DFT results

Measurements on Cu on ZrO2 find a Schottky barrier for electrons of 3.25 eV (ALD film on (100) Si, internal photoemission). Within r²SCAN+rVV10 with HSE06 band edges, the ZrO2(100) (polar orthorhombic hafnia type)–Cu(111) interface is found to have a φ_Bn of 1.36 eV. InSe(0001) [P6_3/mmc] on a tetragonal CuInSe2(101) substrate was studied in r²SCAN+rVV10, where its interfacial work of separation equals 0.187 J/m2, its shortest nearest-neighbor distance across the interface equals 3.36 angstrom and its interface dipole equals 0.00456 eV. cubic InP(110) on a cubic TiPtSn(110) substrate was studied in r²SCAN+rVV10, where its interfacial work of separation equals 2.37 J/m2, its shortest nearest-neighbor distance across the interface equals 2.55 angstrom and its interface dipole equals -0.233 eV. Within r²SCAN+rVV10, Cmcm ZrSi2(021) on Pm-3m RuAl(100) is found to have an interfacial work of separation of 5.68 J/m2, a shortest nearest-neighbor distance across the interface of 2.24 angstrom and a contact potential difference Φ(ZrSi2) − Φ(RuAl) of 0.421 eV. I-42d CuAlTe2(110) on Pnma Ca2Si(011) was studied in r²SCAN+rVV10, where its interfacial work of separation equals 1.24 J/m2, its shortest nearest-neighbor distance across the interface equals 2.27 angstrom and its interface dipole equals 2.35 eV. tetragonal LaOF(001) grown on orthorhombic Ba2PdF6(100) was studied in r²SCAN+rVV10 with HSE06 band edges, where its VBO (LaOF relative to Ba2PdF6) equals 0.926 eV and its CBO (LaOF relative to Ba2PdF6) equals 3.30 eV. Within r²SCAN+rVV10, hexagonal MoS2(0001) on a cubic CdTe(111)B substrate is found to have an interfacial work of separation of 0.343 J/m2, a shortest nearest-neighbor distance across the interface of 2.98 angstrom and an interface dipole of -0.235 eV. Sc7Si2Te2 [Imm2] was studied in DFT (r2SCAN), where its work of adhesion at the interface with Mg(0001) calculated with the r2SCAN functional equals 1.50 J/m2. VLaGe3 [P6_3/mmc] was studied in DFT (r2SCAN), where its magnetic moment equals 0.00 Bohr magnetons per atom. As measured, Pd2Si (P-62m) has a volume of 13.94 Å³/atom (diffraction). Within DFT (r2SCAN), palladosilicide (dipalladium silicide) is found to have a cell volume per atom of 14.1 Å³/atom. Within r²SCAN+rVV10, monoclinic Nb2Se3(10-1) on an orthorhombic Ba2ZnBi2(010) substrate (remark: this method failed a lab check: work of separation) is found to have an interfacial work of separation of 0.740 J/m2. I4/mmm SrGa4(112) on Fm-3m NbN(100) was studied in r²SCAN+rVV10, where its interfacial work of separation equals 1.46 J/m2, its shortest nearest-neighbor distance across the interface equals 2.24 angstrom and its contact potential difference Φ(SrGa4) − Φ(NbN) equals 0.732 eV.